Simulation summary

MgZnH3F (space group Amm2) by PBEsol (remark: without LO-TO splitting) → highest Γ-point phonon frequency 1499 1/cm
tetragonal ordered PbZr0.5Ti0.5O3 (space group P4/mmm) by MACE-MPA-0 (machine-learned potential) (remark: without LO-TO splitting) → highest Γ-point phonon frequency 716 1/cm
PdNiSi2 (space group P4mm) by PET-OMat-S (machine-learned potential) (remark: without LO-TO splitting) → highest Γ-point phonon frequency 374 1/cm
tetragonal ditantalum silicide (space group I4/mcm) by PBE (remark: without LO-TO splitting) → highest Γ-point phonon frequency 422 1/cm
cubic trivanadium silicide, pressure: 8 GPa by PBEsol (remark: without LO-TO splitting) → highest Γ-point phonon frequency 377 1/cm
MoP (space group P-6m2), -3% uniaxial strain along [11-20], other dimensions held by PBEsol (remark: without LO-TO splitting) → highest Γ-point phonon frequency 434 1/cm; vs experimental value: unstrained MoP (P-6m2): highest zone-centre phonon 409 cm⁻¹ (single crystal, Raman at room temperature)
orthorhombic In6P5As (space group C222), -2.4% equibiaxial strain in (001) by PET-MAD-S 1.6 (machine-learned potential) (remark: without LO-TO splitting) → highest Γ-point phonon frequency 335 1/cm
orthorhombic ordered W0.5Mo0.5N (space group Pmm2) by PBEsol (remark: without LO-TO splitting) → highest Γ-point phonon frequency 588 1/cm
trigonal ordered In0.75Ga0.25Se0.75S0.25 (space group P3m1), pressure: 2 GPa by r2SCAN+D3(BJ) (remark: without LO-TO splitting) → highest Γ-point phonon frequency 290 1/cm
Al4PAs2Sb (space group Amm2) by GFN1-xTB (tight binding) (remark: without LO-TO splitting) → highest Γ-point phonon frequency 395 1/cm
orthorhombic NbTaCN (space group Pmm2), +2.4% equibiaxial strain in (010) by PBEsol (remark: without LO-TO splitting) → highest Γ-point phonon frequency 602 1/cm
rhombohedral ordered In0.5Ga1.5NSb (space group R3m) by PET-MAD-S 1.6 (machine-learned potential) (remark: without LO-TO splitting) → highest Γ-point phonon frequency 608 1/cm